First-principles data

| compound | symmetry | theory | calculated band gap [eV] | expt. |
|---|---|---|---|---|
| AlSb | F-43m | HSE06 hybrid DFT | 1.76 | band gap 1.62 eV (300 K) |
| RbYZnTe3 | R3m | r²SCAN+rVV10 | 1.44 | - |
| BaTh2Si6 | P6/mmm | r²SCAN+rVV10 | 0.00 | - |
| TaSbO5 | P-1 | DD-r²SCANH with spin-orbit coupling | 5.37 | - |
| PbGaF7 | Imma | HSE06 hybrid DFT | 5.21 | - |
| NiPtAs | P4/nmm | r2SCAN meta-GGA | 0.00 | - |
| scheelite-type PbWO4 | I4_1/a | r²SCAN+rVV10 | 3.54 | band gap 4.7 eV (thermoluminescence and photocurrent) |
| LuAlO3 | R-3 | HSE06 hybrid DFT | 6.60 | - |
| LiInO2 | R-3m | DD-r²SCANH with spin-orbit coupling | 5.24 | LiInO2 (tetragonal, I41/amd): band gap 4.0 eV (powder, UV-vis diffuse reflectance) |
| CsAu5Sn4 | P-3m1 | DFT (PBE) | 0.00 | - |
| Ca(PF6)F | P-1 | r2SCAN meta-GGA | 8.35 | - |
| K4Na5Lu9O18 | C2/m | r2SCAN meta-GGA | 4.26 | - |